DFT results

According to PBEsol, the scandium yttrium nitride ScY₂N₃ (space group #71) (remark: without LO-TO splitting) has a highest zone-center phonon of 530 cm-1. At the PET-OMAD-S+D3(BJ) (machine-learned potential) level, VOCl₂Br (space group #12) (at the lattice parameters of TaOCl₂Br) (remark: without LO-TO splitting) shows a highest zone-center phonon of 446 cm-1. According to r2SCAN, Mg₃Te₂S (space group #9) (0.5 GPa) (remark: without LO-TO splitting) has a highest zone-center phonon of 323 cm-1. At the PET-OMat-S (machine-learned potential) level, Ge₃SSeTe (space group #8) (remark: without LO-TO splitting) shows a highest zone-center phonon of 229 cm-1. At the HSE06 level, the indium manganese zinc fluoride In₂MnZnF₆ (space group #225) (under biaxial strain of +1% in the (110) plane) (remark: without LO-TO splitting) shows a highest zone-center phonon of 457 cm-1. At the PET-OMat-S (machine-learned potential) level, ordered In₀.₇₅Ga₀.₂₅ (space group #221) (remark: without LO-TO splitting) shows a highest zone-center phonon of 107 cm-1. At the HSE06 level, ZrIn6 (space group Fm-3m) (remark: without LO-TO splitting) shows a highest zone-center phonon of 181 cm-1. At the r2SCAN level, the lanthanum copper antimonide LaCuSb₂ (space group #129) (remark: without LO-TO splitting) shows a highest zone-center phonon of 169 cm-1. According to rVV10, Al₄Te₃SeAt₄ (space group #1) (remark: without LO-TO splitting) has a highest zone-center phonon of 362 cm-1. At the PBEsol level, B11 AgTi (+0.8% axial strain in the [110] direction) (remark: without LO-TO splitting) shows a highest zone-center phonon of 301 cm-1. According to PBEsol, ZnS (space group P63mc) (remark: without LO-TO splitting) has a highest zone-center phonon of 339 cm-1. Experimentally, ZnS (F-43m) has a highest zone-centre phonon of 277 cm⁻¹ (Raman scattering at room temperature). According to PET-MAD-S 1.6+D3(BJ) (machine-learned potential), CaGeF₆ (space group #225) (remark: without LO-TO splitting) has a highest zone-center phonon of 671 cm-1. According to PBEsol, the calcium aluminum fluoride CaAlF₆ (space group #225) (+0.75% axial strain in the [111] direction) (remark: without LO-TO splitting) has a highest zone-center phonon of 581 cm-1. At the GFN1-xTB (tight binding) level, the lead tin telluride Pb₄SnTe₅ (space group #139) (remark: without LO-TO splitting) shows a highest zone-center phonon of 184 cm-1. At the PBEsol level, the rubidium silver iodide Rb₃Ag₂I₅ (space group #71) (remark: without LO-TO splitting) shows a highest zone-center phonon of 133 cm-1. According to r2SCAN, In2ZnGeN4 (space group I-4) (remark: without LO-TO splitting) has a highest zone-center phonon of 694 cm-1. At the r2SCAN level, TiSi₄C₅ (space group #119) (remark: without LO-TO splitting) shows a highest zone-center phonon of 899 cm-1. At the HSE06 level, ZrMoN (space group P4/nmm) (at 12 GPa) (remark: without LO-TO splitting) shows a highest zone-center phonon of 611 cm-1. According to r2SCAN, tantalum digermanide (TaGe₂) (space group #180) (10 GPa) (remark: without LO-TO splitting) has a highest zone-center phonon of 271 cm-1. According to PBEsol, wolframite-type indium vanadate (under biaxial strain of +1.5% in the (001) plane) (remark: without LO-TO splitting) has a highest zone-center phonon of 788 cm-1. Measurements on unstrained InVO4 (Cmcm) find a highest zone-centre phonon of 918 cm⁻¹ (Raman). At the PET-OMat-S (machine-learned potential) level, Au4Al3 (space group I4/mmm) (remark: without LO-TO splitting) shows a highest zone-center phonon of 336 cm-1. At the r2SCAN level, ordered Ga₀.₅Al₀.₅P (space group #115) (3 GPa) (remark: without LO-TO splitting) shows a highest zone-center phonon of 459 cm-1. According to PBEsol, KCdSbCl6 (space group P312) (remark: without LO-TO splitting) has a highest zone-center phonon of 246 cm-1. According to PET-OMat-S (machine-learned potential), the Mg-Y-Au-Cu compound MgYAuCu (space group #216) (remark: without LO-TO splitting) has a highest zone-center phonon of 210 cm-1.